Within GGA-PBEsol, intermetallic TiRuIrAl (space group P4mm) (under uniaxial strain of +1.5% in the [001] direction) is found to have a volume of 13.9 Å³/atom.
Within GGA-PBE, Ba4PbHf5O15 (space group P4/mmm) is found to have a volume of 14.7 Å³/atom.
Experiment gives unstrained Sr2FeO3F (P4/nmm) a volume of 14.05 Å³/atom (293 K, diffraction). Sr2FeO3F (space group P4/nmm) (+1% biaxial strain in the (001) plane) was studied in MACE-MPA-0 (machine-learned potential), where its volume equals 14.8 Å³/atom.
tin tetrachloride (SnCl4) (space group P2/c) was studied in PET-OMat-S+D3(BJ) (machine-learned potential), where its volume equals 27.3 Å³/atom.
Within GGA-PBE, MgTlH3 (space group Pm-3m) (+2% biaxial strain in the (110) plane) is found to have a volume of 13.6 Å³/atom.
YSc3GaN5 (yttrium scandium gallium nitride) (space group I4mm) was studied in MACE-MPA-0 (machine-learned potential), where its volume equals 12.0 Å³/atom.
Zr3TiO8 (zirconium titanium oxide) (space group Amm2) (at 8 gigapascals) was studied in SevenNet-0 (machine-learned potential), where its volume equals 10.8 Å³/atom.
Experiment gives unstrained SiC (P63mc) a volume of 10.34 Å³/atom (diffraction). 2H-silicon carbide (under uniaxial strain of -1.5% in the [0001] direction) was studied in GGA-PBEsol, where its volume equals 10.2 Å³/atom.